ordered W0.5Mo0.5Se1.5Te0.5 in P3m1, no. 156, Ta replacing W (TaW), 1 of 4 replaced / optB88-vdW (remark: doubtful: the moment doesn't fit the electron count, so bands are partly filled on this k-mesh) / total spin moment ms of the cell 0.601 μ_B / largest on-site spin moment 0.118 μ_B
WMo3 in Cmme, (110) surface, 7.8 Å film / DFT (PBE) / mean density of states in a window of roughly ±0.2 eV centred on EF 0.992 states/eV per atom
Hf2NbN3(10-10) in P-3m1, no. 164, 5.5 Å thick / PET-OMat-S (machine-learned potential) / E_surf 2.2 J m-2
TiPt8 in I4/mmm, no. 139 / MEAM (force field) / atomic volume 15 Å³ per atom; vs lab value: volume = 14.96 Å³/atom (diffraction)
AuGaAl in I-4m2, neutral Al-on-Ga antisite, under +4.5% of biaxial strain in the (001) plane, 24-atom cell / DFT (PBEsol) / average outward relaxation of the first-neighbor shell around the defect -0.012 angstrom / maximum atomic displacement in the host lattice 0.034 angstrom
Al4HfZrC5 in R3m, no. 160, neutral antisite Hf on the Al sublattice (HfAl) (site 2 of 4), 33-atom supercell, referenced to the pure elements / DFT (r2SCAN) (remark: doubtful: it includes the strain energy of another functional's geometry) / ΔEf -0.5 eV
YSc2AlN4 in Cmmm / TPSS (remark: doubtful: the gap is so narrow that the bands may be inverted) / electron band mass 0.27 mₑ
rock-salt LaS(0 0 1) in Fm-3m, no. 225, 8.7 Å thick / DFT (PBEsol) / average distance from each atom to its closest neighbor 2.822 angstrom / slab thickness d between the centres of the outermost atoms 6.038 angstrom / minimum atomic pair distance r_min 2.734 angstrom